Simulation summary

PET-OMat-S (machine-learned potential) gives Ti2PdNiSi4 in Pm a Voigt–Reuss–Hill shear modulus of 46.41 GPa, an E_Hill of 125.6 GPa, an isotropic Poisson ratio (VRH) of 0.353, an aggregate compressional wave velocity VP of 6.145 km/s, a transverse acoustic velocity vT in polycrystalline form of 2.925 km/s and a Debye temperature (elastic) of 403.8 K.
GGA-PBE gives Hf2VC3 in C2/m a d_min(V–first shell) of 2.124 Å and a maximum first-shell V–neighbour separation r_max of 2.231 Å.
PET-MAD-S 1.6 (machine-learned potential) predicts that Hf3Ge3N8 in C2 (remark: without LO-TO splitting) has a highest phonon wavenumber at q = 0 (without LO–TO splitting) of 862 cm-1.
GFN1-xTB (tight binding) gives Mo2S3Se in P3m1 (+3% biaxial strain in the (0001) plane, other dimensions held) (remark: doubtful: it relaxed to a cell whose proportions differ from the given one's by over 8%) a theoretical Eg^dir of 0.679 eV.
HSE06@PBE predicts that orthorhombic GeS (+1.2% equibiaxial strain in (100)) has a theoretical Eg^dir of 2.002 eV. Measurements on unstrained GeS (Pnma) find a smallest direct gap of 1.59 eV (single crystal, 295 K, photoreflectance).
DFT-LDA gives Ti4VCrC4 in C2/m (-2.4% equibiaxial strain in (001)) a maximum first-shell C–neighbour separation r_max of 2.045 Å and a strain component in the direction normal to (001) of 1.236 %.
r2SCAN+D3(BJ) predicts that Ti2CSe2 in I4/mmm (pressure: 6 GPa) has a theoretical band gap of 0.0 eV.
PBE+D3(BJ) predicts that Ga6Se5S in Cm has an average electron effective mass of 0.12 m₀.